Sc4Co2NiGa (space group R-3m) was studied in r2SCAN meta-GGA, where its K0 equals 98 GPa.
Within r2SCAN meta-GGA, NaYCu2Sb2 (space group P-3m1) is found to have an intensity reflection coefficient at 450 nm of 37 %, an intensity reflection coefficient at 550 nm of 41 %, an intensity reflection coefficient at 633 nm of 47 % and an intensity reflection coefficient at 650 nm of 48 %.
When Pu5Pt3 (P63/mcm) is measured, the volume is 23.78 Å³/atom (diffraction). intermetallic Pu5Pt3 (space group P6_3/mcm) was studied in r2SCAN meta-GGA, where its cell volume per atom equals 24.2 Å3/atom.
Within r2SCAN meta-GGA, the strontium fluoride Sr4F9 (space group I4/mmm) is found to have a calculated band-gap energy of 0.25 eV.
the barium palladium arsenide Ba3Pd4As4 (space group Pmmm) was studied in r2SCAN meta-GGA, where its elastic stiffness C44 equals 34.6 GPa, its elastic stiffness C55 equals 31.7 GPa and its elastic stiffness C66 equals 34.1 GPa.
Within r2SCAN meta-GGA, Ag2Se2O7 (space group P-1) is found to have a ΔE(VB1–VB2) of 0.04 eV.
Within r2SCAN meta-GGA, intermetallic Sr2Pt3CuZn4 (space group P-4m2) is found to have a ρ × λ (worst axis) of 27.2 ×10⁻¹⁶ Ω m².
CaLa2SnO6 (space group R3) was studied in r2SCAN meta-GGA, where its CBM effective mass equals 0.78 m_0.
Within r2SCAN meta-GGA, the lanthanum platinum aluminum silicide La2PtAl6Si4 (space group R-3m) (remark: metallic, and in good metals electrons carry most of the heat) is found to have a K/μ of 1.74, a P-wave velocity VP of 5.80 km s⁻¹, a vt of 3.31 km s⁻¹, a mean sound velocity vm of 3.68 km s⁻¹, a θD of 398 K and a κ_min of 0.92 W/m·K.
the rubidium potassium niobium chloride RbKNbCl6 (space group P-31c) was studied in r²SCAN+rVV10, where its site-resolved magnetic moment (Nb) equals 0.64 Bohr magnetons.
Within r²SCAN+rVV10, Ge1 La4 Sb2 (space group I-42d) is found to have a mean La Bader volume of 25.4 Å3, a mean Ge Bader volume of 36.0 Å3 and a mean Sb Bader volume of 41.1 Å3.
intermetallic MgRuPtGa (space group F-43m) was studied in r2SCAN meta-GGA, where its number of 4p electrons per gallium atom in filled states equals 2.5 and its band center ε_4p − EF of occupied Ga states equals -3.87 eV.
intermetallic MgZr2Zn3 (space group P4/mmm) was studied in r2SCAN meta-GGA, where its bare plasma frequency ωpl equals 4.41 eV, its r.m.s. Fermi speed equals 4.86 ×10⁵ m/s, its electrical resistivity times electron MFP equals 13.8 ×10⁻¹⁶ Ω m², its lowest free-carrier plasma energy equals 3.22 eV, its max. plasma freq. equals 4.90 eV and its electrical resistivity times electron mean free path (ρ·λ) for transport along the best axis equals 11.3 ×10⁻¹⁶ Ω m².
Within r²SCAN+rVV10, P1 Pd1 Rb1 S4 (space group I4/mcm) is found to have a calculated band-gap energy of 1.62 eV.
P4 Si1 Sr4 (space group P4_2/nmc) was studied in r²SCAN+rVV10, where its K0 equals 53 GPa.
intermetallic La2Pt3AgSn4 (space group P-4m2) was studied in r2SCAN meta-GGA, where its wavelength of the reflectance dip equals 430 nm and its dip reflectance equals 38 %.
HoMgIn (space group P-62m) was studied in r2SCAN meta-GGA, where its average Bader charge of Ho equals 1.38 e, its average Bader charge of Mg equals 1.37 e and its average Bader charge of In equals -2.75 e.
Ca3 N8 O6 P6 (space group P-3) was studied in r²SCAN + spin-orbit coupling, where its valence-band spin splitting equals 0.00 meV, its k-linear spin-splitting coefficient of the valence band equals 0.00 eV Å, its conduction-band spin splitting equals 0.00 meV and its conduction-band spin-splitting constant α equals 0.00 eV Å.
Within r2SCAN meta-GGA, the calcium nickel silicide CaNi2Si3 (space group Cmcm) is found to have an absorption cross section per unit volume of a small sphere in water from 400 to 700 nm of 15 μm²/μm³ and an absorption cross section per unit volume of a small sphere in water from 700 to 1350 nm of 4.5 μm²/μm³.
Within r2SCAN meta-GGA, the magnesium cadmium oxide Mg2CdO3 (space group Cc) is found to have a hole effective mass mh* at 10° from the (001) normal of 2.3 m_0, a hole effective mass at 10 degrees from the crystallographic a direction of 8.0 m_0 and a b-axis hole effective mass of 24 m_0.
the rubidium potassium mercury fluoride Rb2KHgF5 (space group Immm) was studied in r2SCAN meta-GGA, where its mean Rb Bader volume equals 25.8 Å3, its mean K Bader volume equals 23.6 Å3, its mean Hg Bader volume equals 17.3 Å3 and its mean F Bader volume equals 17.5 Å3.
the lead iron chromium fluoride PbFeCr2F8 (space group P-1) was studied in r²SCAN+U, where its EFG Vzz (Pb) equals -14.4 ×10²¹ V/m², its electric field gradient asymmetry η at the lead nucleus equals 0.92, its EFG Vzz (Fe) equals 16.9 ×10²¹ V/m², its electric field gradient asymmetry η at the iron nucleus equals 0.29, its EFG Vzz (Cr) equals 1.22 ×10²¹ V/m² and its electric field gradient asymmetry η at the chromium nucleus equals 0.18.
the lithium molybdenum oxide Li7MoO6 (space group P1) was studied in r²SCAN+U, where its effective hole mass 5° away from the [101] direction equals 2.8 m_0 and its hole mass 11° off the (010) normal equals 22 m_0.
Within r²SCAN+U, K2Fe4Cm2O11 (space group Cmmm) is found to have a number of 3p electrons per potassium atom in filled states of 5.9, a band center ε_3p − EF of occupied K states of -12.27 eV, a number of 3d electrons per iron atom in filled states of 5.7, a band center ε_3d − EF of occupied Fe states of -6.05 eV, a Cm 6d PDOS per atom integrated over occupied states of 1.2 and a centre of gravity of the filled curium 6d states with respect to the Fermi energy of -3.59 eV.